First-principles data

Compound & Space group & Case & Functional & Result & experimental value \\
\hline
NbPtS4 & P-3m1 & Sb atom occupying a S lattice site (next to 3 Nb), 1/16 substitution & PBEsol+DMFT & maximum dynamically screened moment of a d shell in the paramagnetic state 0.222 μB; largest instantaneous d-electron local moment 1.700 μB & - \\
CoRe2O8 & P-3m1 & - & r2SCAN+rVV10 & net magnetization 0.27 μ_B/atom & saturation moment per atom 0.1818 μB (powder, 2 K, VSM M-H curve to 9 T) \\